Task: estimate the r2SCAN meta-GGA result for CaHg$_{6}$La (No. 187).
Answer: volume 25.4 Å³ per atom

Task: estimate the HSE06 hybrid DFT result for Ag2HgSnTe4 (I-42m).
Answer: calculated least direct gap 0.26 eV

Q: What does linear response in PBEsol give for NaCl-type AsPa?
A: The electron-phonon coupling λ is 0.07.

Task: estimate the r2SCAN meta-GGA result for Os$_{3}$Si$_{7}$ (No. 229).
Answer: density 8.48 g/cm³, energy above competing phases 194 meV/atom, cohesive energy 5.94 eV/atom and states at Fermi level 0.40 per eV per atom

Task: estimate the Boltzmann transport at a constant relaxation time (r2SCAN's bands fitted to HSE06's, with spin-orbit coupling) result for SnGeO3 (R-3) (temperature: 900, bands: hse06, doping: 21).
Answer: peak power factor with holes at 900 K for 10 fs 13.9 μW/(cm K²), peak power factor with holes at 900 K for 10 fs along the best axis 16.3 μW/(cm K²) and ratio of the best axis's peak power factor with holes at 900 K to the worst axis's at that doping 1.3

Q: What does DD-r2SCANH with spin-orbit coupling give for CuGa$_{5}$S$_{4}$Se$_{4}$ (No. 111)?
A: The calculated band gap is 1.80 eV.
When CuGa5S4Se4 (phase not stated) is measured, the band gap is 1.6 eV (film, spray-pyrolysed).

Task: estimate the r2SCAN+U, with HSE06's ε∞ result for SnVO4 (I41md).
Answer: highest vibration at Γ, with the longitudinal shift 810 cm⁻¹ and largest principal refractive index 2.36

Q: What does r2SCAN+U give for La$_{2}$NiO$_{6}$Zr (No. 14) (remark: without scattering by spins)?
A: The lattice thermal conductivity along a at 300 K by the Boltzmann equation in r2SCAN+U is 3.96 W/(m K), the lattice thermal conductivity along b at 300 K by the Boltzmann equation in r2SCAN+U is 3.14 W/(m K), the lattice thermal conductivity along c at 300 K by the Boltzmann equation in r2SCAN+U is 3.74 W/(m K), the lattice thermal conductivity in its best direction at 300 K by the Boltzmann equation in r2SCAN+U is 3.99 W/(m K) and the mean lattice thermal conductivity with one isotope of each element at 300 K by the Boltzmann equation in r2SCAN+U is 3.62 W/(m K).

Q: What does r2SCAN meta-GGA give for Ba$_{2}$Bi$_{2}$O$_{7}$Rb (No. 107)?
A: The bulk modulus is 93 GPa.

Q: What does Boltzmann equation in r2SCAN+rVV10 give for 1T-VCl2 (P-3m1) (temperature: 300)?
A: The mean width of the phonons, as a share of their frequency, in r2SCAN with dispersion forces at 300 K is 0.8 % and the share of the lattice thermal conductivity that is tunnelling between modes at 300 K by the Boltzmann equation in r2SCAN is 0.38 %.

Q: What does HSE06 hybrid DFT give for B20 RuSi?
A: The calculated least direct gap is 0.83 eV.
Experiment gives RuSi (P213) a band gap of 0.26 eV (electrical transport).

Q: What does r2SCAN+U give for MgO$_{4}$V$_{2}$ (No. 88) (temperature: 300) (remark: without scattering by spins)?
A: The lattice thermal conductivity in its best direction at 300 K by the Boltzmann equation in r2SCAN+U is 33.25 W/(m K), the mean lattice thermal conductivity with one isotope of each element at 300 K by the Boltzmann equation in r2SCAN+U is 33.44 W/(m K), the lattice thermal conductivity along a at 300 K by the Boltzmann equation in r2SCAN+U is 33.25 W/(m K), the lattice thermal conductivity along b at 300 K by the Boltzmann equation in r2SCAN+U is 33.25 W/(m K) and the lattice thermal conductivity along c at 300 K by the Boltzmann equation in r2SCAN+U is 33.20 W/(m K).

Task: estimate the r2SCAN meta-GGA result for the (100) face of olivine-type Mg$_{2}$S$_{4}$Sn.
Answer: ionization energy 6.81 eV

Q: What does r2SCAN+U+rVV10 give for Ca$_{2}$Cl$_{6}$Mg (No. 12)?
A: The volume is 25.7 Å³ per atom.

Task: estimate the r2SCAN meta-GGA result for CdBeSe2 (I-42d).
Answer: density 5.23 g/cm³, energy above competing phases 29 meV/atom and cohesive energy 3.30 eV/atom

Task: estimate the r2SCAN meta-GGA result for Fe4Ir (I4/m).
Answer: depth of absorption at 30.4 nm by TDDFT 15.8 nm, depth of absorption at 58.4 nm by TDDFT 6.2 nm, reflectance at 30.4 nm by TDDFT 1.23 % and reflectance at 58.4 nm by TDDFT 16.8 %

Q: What does r2SCAN with the gap of HSE06, with independent particles give for NbO$_{6}$TiY (No. 14)?
A: The highest principal long-wave refractive index is 2.22 and the energy of the single oscillator that stands for its dispersion is 8.4 eV.

Q: What does r2SCAN+rVV10 give for In$_{5}$LaPd (No. 123)?
A: The volume is 24.3 Å³ per atom.

Task: estimate the r2SCAN, from the optical spectrum result for ordered Cu$_{3}$Sn$_{0.5}$Ge$_{0.5}$ (No. 25).
Answer: plasma energy of the free electrons 6.90 eV

Task: estimate the r2SCAN meta-GGA result for FeGa (No. 123).
Answer: magnetic moment 0.00 μB per atom

Q: What does HSE06+D3 give for Ag$_{2}$GeSeTe$_{2}$ (No. 36)?
A: The calculated band gap is 0.73 eV.

Q: What does HSE06 hybrid DFT give for CsCl3 (Pnma)?
A: The volume is 36.6 Å³ per atom.

Task: estimate the r2SCAN meta-GGA result for Pt$_{3}$Sc$_{2}$Ti (No. 71).
Answer: density 11.40 g/cm³, energy above competing phases -11 meV/atom, cohesive energy 6.18 eV/atom and states at Fermi level 0.48 per eV per atom

Task: estimate the r2SCAN meta-GGA result for TiV$_{3}$ (No. 65).
Answer: calculated band gap 0.00 eV

Task: estimate the r2SCAN+rVV10 result for the (10$\bar{1}$0) face of wurtzite MgSe (No. 186).
Answer: ionization energy 6.43 eV

Task: estimate the r2SCAN meta-GGA result for the (10$\bar{1}$) face of Ag$_{5}$Au$_{4}$Sn (No. 2).
Answer: work function 4.55 eV

Task: estimate the r2SCAN, Reuss's bound at 300 K result for BErNiRh$_{2}$ (No. 123).
Answer: Reuss bulk modulus at 300 K by r2SCAN 184.7 GPa

Task: estimate the r2SCAN meta-GGA result for CrMn$_{2}$O$_{6}$ (No. 162).
Answer: shear modulus 147 GPa and Young's modulus 366 GPa

Task: estimate the r2SCAN meta-GGA result for the (11-24) surface of W5N6 (P63/mcm).
Answer: work function 4.35 eV

Q: What does r2SCAN+rVV10 give for the (10$\bar{2}$) face of As$_{3}$SbTe$_{6}$ (No. 11)?
A: The surface energy is 0.19 J/m².

Task: estimate the r2SCAN meta-GGA result for the (013) face of Al$_{3}$Nb$_{12}$Ta (No. 47).
Answer: surface energy 2.47 J/m²

Task: estimate the r2SCAN meta-GGA result for ordered CuIn$_{0.5}$Al$_{0.5}$S$_{2}$ (No. 121).
Answer: magnetic moment 0.00 μB per atom